DFT results

Formula  Symmetry  System  lab value  Theory  Average volume per atom [A^3/atom]
L10 FePt  P4/mmm  +0.5% biaxial strain in the (001) plane  unstrained FePt (P4/mmm): volume 13.70 Å³/atom (diffraction)  DFT (r2SCAN)  14
SnSiO4  Cmmm  -  -  PET-OMAD-S (machine-learned potential)  10
Mn2NiAuSb2  R3m  -  -  DFT (PBE)  20
ScTaCl8  P2  -  -  optB88-vdW  26
CrN  I4/mmm  -4.5% biaxial strain parallel to (001)  unstrained CrN (Fm-3m): volume 8.92 Å³/atom (diffraction)  CHGNet 0.3.0 (machine-learned potential)  9
Y3Sc2In3N8  Cm  -  -  PET-OMat-S (machine-learned potential)  13
Na6SiWO8  P2  +0.5% biaxial strain parallel to (100)  -  DFT (PBEsol)  12
SnMoTe4  P2/m  -  -  vdW-DF  33
Ba2PbSnO6  Fm-3m  -  -  MACE-MPA-0 (machine-learned potential)  16
CaY  Pm-3m  -2% [110] uniaxial strain  -  PET-MAD-S 1.6 (machine-learned potential)  36
Mg3MnO4  Pm-3m  -  -  MACE-MPA-0 (machine-learned potential)  10
zinc-blende SnC  F-43m  -  -  DFT (r2SCAN)  16